DFT results

formula & symmetry & case & functional & remark & result & measured \\
\hline
In$_{3}$AsSb$_{2}$ & Imm2, #44 & - & GGA-PBEsol & - & longest distance from In to its first shell of neighbours 2.824 Å & - \\
WMoSe3Te & - & sheet & GGA-PBE & doubtful & electron affinity 4.0 eV & - \\
molybdenum chromium silicide (MoCrSi$_{2}$) & P2$_{1}$, #4 & (100)-plane biaxial strain: +1.6% & WC & - & density of states within about 0.2 eV of the Fermi level 0.931 states/eV per atom & - \\
B2Al3P4As & R3m & - & r2SCAN meta-GGA & - & volume 17 Å³ per atom & - \\
thortveitite-type indium germanate & - & - & GGA-PBE & - & theoretical smallest direct gap 1.980 eV & band gap 4.43 eV \\
marcasite chromium diantimonide & - & - & GGA-PBE & not the ground state; doubtful: it includes the strain energy of another functional's geometry & energy of formation 0.1 eV per atom & - \\
tellurium-I & - & - & GGA-PBEsol & - & lowest optical phonon at the zone centre (negative if imaginary) 80.18 cm⁻¹ & - \\
L10 FeNi & - & at 10 GPa & r2SCAN meta-GGA & - & volume 11 Å³ per atom & FeNi (P4/mmm) at ambient pressure: volume 11.49 Å³/atom (diffraction) \\
PbHgSSe & R3m, #160 & at 4 GPa & SevenNet-0 (machine-learned potential) & - & volume 24 Å³ per atom & - \\
Sn2Ge2Se3Te3 & Cm & - & GGA-PBE & - & volume 29 Å³ per atom & - \\
titanium molybdenum nitride (TiMoN$_{2}$) & Cc, #9 & - & optB88-vdW & - & density of states within about 0.4 eV of the Fermi level 0.410 states/eV per atom & - \\
Cu-Ni compound CuNi & R$\bar{3}$m, #166 & with the lattice vectors of PdNi & PW91 & doubtful & density of states within about 0.2 eV of the Fermi level 1.037 states/eV per atom; spin polarisation near the Fermi level -48.22 % & - \\